Simulation summary

| Compound | Space group | Case | Functional | Remark | Result | experiment |
|---|---|---|---|---|---|---|
| CuZrHf | I4mm | - | DFT (r2SCAN) | - | twice the first moment of the Eliashberg function α²F(ω) in r2SCAN 79 meV²; α²F-weighted log-average phonon energy from r2SCAN 11.8 meV | - |
| Cs3PO4 | R3 | - | DFT (r2SCAN) | - | theoretical direct gap E_g^dir 1.92 eV | - |
| BeMg2Si3N6 | P2_1 | - | DFT (r2SCAN) | - | net spin moment 0.00 μB per atom | - |
| (AsBr3)(BrCl)3 | R3 | - | DFT (r2SCAN) | - | Cl EFG V_zz 43.25 10²¹ V/m²; EFG asymmetry parameter η at Cl 0.06; chlorine-35 nuclear quadrupole resonance (NQR) frequency 42.74 MHz; ³⁵Cl quadrupolar coupling constant C_Q 85.44 MHz | - |
| SnAu3Ca3P2 | P-62m | - | DFT (r2SCAN) | - | net spin moment 0.00 μB per atom | - |
| MgCs2Br4 | Pnma | - | DFT (r2SCAN) | - | volume per atom 40.3 Å3/atom | - |
| NiSrSb | P-6m2 | - | DFT (r2SCAN) | - | density ρ 5.86 g/cm^3; energy relative to the most stable decomposition products 63 meV per atom; cohesion energy 3.72 eV atom⁻¹; DOS at the Fermi level 0.67 per eV per atom | - |
| Ta2TlS4 | R-3m | - | r2SCAN+rVV10 | - | net spin moment 0.00 μB per atom | - |
| In2MgTe3 | Immm | - | r2SCAN+rVV10 | - | density ρ 6.16 g/cm^3; energy relative to the most stable decomposition products 62 meV per atom; cohesion energy 3.01 eV atom⁻¹; DOS at the Fermi level 0.29 per eV per atom | - |
| Ti2LuNaO6 | Pmn2_1 | - | DFT (r2SCAN) | - | net spin moment 0.00 μB per atom | - |
| B1 yttrium nitride | - | - | DFT (r2SCAN) | - | theoretical direct gap E_g^dir 0.98 eV | smallest direct gap = 1.45 eV (powder, optical absorption edge) |
| Zr2In2Pb5C | R-3m | - | DFT (r2SCAN) | - | flat-surface solar absorptance 26 %; plasmonic figure of merit −ε′/ε″ at 532 nm 0.55; 532 nm reflectivity 68 %; visible light transmission (VLT) at 10 nm film thickness 15 % | - |
| CsLuS2 | R-3m | - | r2SCAN+rVV10 | - | static relative permittivity 11.4 | - |
| perovskite potassium magnesium fluoride | - | - | hybrid DFT (HSE06) | - | theoretical energy gap 9.46 eV | - |
| thorium nitride bromide (ThNBr) | P4/nmm | - | r2SCAN+D4 | without LO-TO splitting | maximum zone-center phonon frequency (no LO-TO splitting) 570 1/cm | - |
| Fe2N | P-3m1 | - | DFT (r2SCAN) | - | rms group velocity of electrons at the Fermi energy 2.19 10⁵ m/s; majority-spin plasma frequency squared minus minority-spin plasma frequency squared 0.0 eV² | - |
| BiAcTe | I4/mmm | - | DFT-PBEsol | - | density ρ 9.17 g/cm^3; DOS at the Fermi level 0.18 per eV per atom | - |
| BiRbO2 | R-3m | - | DFT (r2SCAN) | - | theoretical energy gap 1.08 eV | - |
| K2Li2Be3F10 | Fdd2 | - | r2SCAN+rVV10 | - | density ρ 2.35 g/cm^3; energy relative to the most stable decomposition products 19 meV per atom; cohesion energy 4.88 eV atom⁻¹ | - |
| BeCaSiO4 | Cc | - | DFT (r2SCAN) | - | volume per atom 11.0 Å3/atom | - |
| CdZnTe2 | P-4m2 | element: Te | r2SCAN, harmonic | - | r2SCAN frequency of the lowest optical mode at Γ (negative values denote imaginary frequencies) 45 1/cm; highest q = 0 phonon frequency from the analytic part of the r2SCAN dynamical matrix 168 1/cm; lowest r2SCAN vibrational frequency among modes that double the unit cell (negative for an imaginary mode) 32 1/cm; largest imaginary phonon frequency (r2SCAN, given as negative, 0 if none) 0 1/cm; highest phonon frequency calculated with r2SCAN 187 1/cm; phonon DOS centroid (r2SCAN) 112 1/cm | - |
| Y3P2Se | Immm | - | DFT-PBEsol | - | bulk resistivity at room temperature 15.1 μΩ-cm | - |
| Si15N19 | C2/m | - | DFT (r2SCAN) | - | volume per atom 10.9 Å3/atom | - |
| ordered Hf0.4Zr0.6Si | Cmcm | - | DFT (r2SCAN) | - | density ρ 7.40 g/cm^3; energy relative to the most stable decomposition products 2 meV per atom; cohesion energy 6.24 eV atom⁻¹; DOS at the Fermi level 0.23 per eV per atom | - |
| zinc blende magnesium selenide | - | - | DFT (r2SCAN) | - | theoretical energy gap 3.33 eV | band gap = 4.0 eV (zincblende) |
| Be2PtLi | Fm-3m | - | DFT (r2SCAN) | - | volume per atom 10.6 Å3/atom | - |
| ordered GaSe0.5S0.5 | P6_3mc | - | rev-vdW-DF2 | - | volume per atom 23.5 Å3/atom | - |
| fergusonite yttrium niobate | C2/c | - | DFT (r2SCAN) | - | theoretical energy gap 4.14 eV | band gap = 4.55 eV (monoclinic fergusonite, powder, UV-vis diffuse reflectance) |
| sodium peroxide (Na2O2) | Immm | - | r2SCAN+rVV10 | - | density ρ 2.54 g/cm^3; energy relative to the most stable decomposition products 14 meV per atom; cohesion energy 3.21 eV atom⁻¹ | Na2O2 (hexagonal, P-62m): density = 2.6 g/cm³ |
| PrLi2IBr2 | R3m | - | r2SCAN+rVV10 | - | density ρ 4.97 g/cm^3; energy relative to the most stable decomposition products 53 meV per atom | - |
| CuSc3O | R-3c | - | r2SCAN+rVV10 | - | volume per atom 15.8 Å3/atom | - |
| SnPdZr | F-43m | temperature: 300 | PET-OMAD, anharmonic (SCPH), on a structure that the potential relaxed and DFT didn't | - | lowest static phonon frequency in the supercell at 300 K (SCPH, machine-learned potential) 52 1/cm; static frequency of the softest cell-doubling mode at 300 K (SCPH, machine-learned potential) 81 1/cm; static frequency of the lowest-lying zone-centre optic mode, provided it is polar, at 300 K by SCPH with a machine-learning interatomic potential 171 1/cm; anharmonicity measure σ^A at 300 K (SCPH, MLIP) 0.16; vibrational free energy at 300 K from SCPH with a machine-learned potential -28.5 meV per atom; onset temperature of phonon stability (SCPH, ML potential) 0.0 K | - |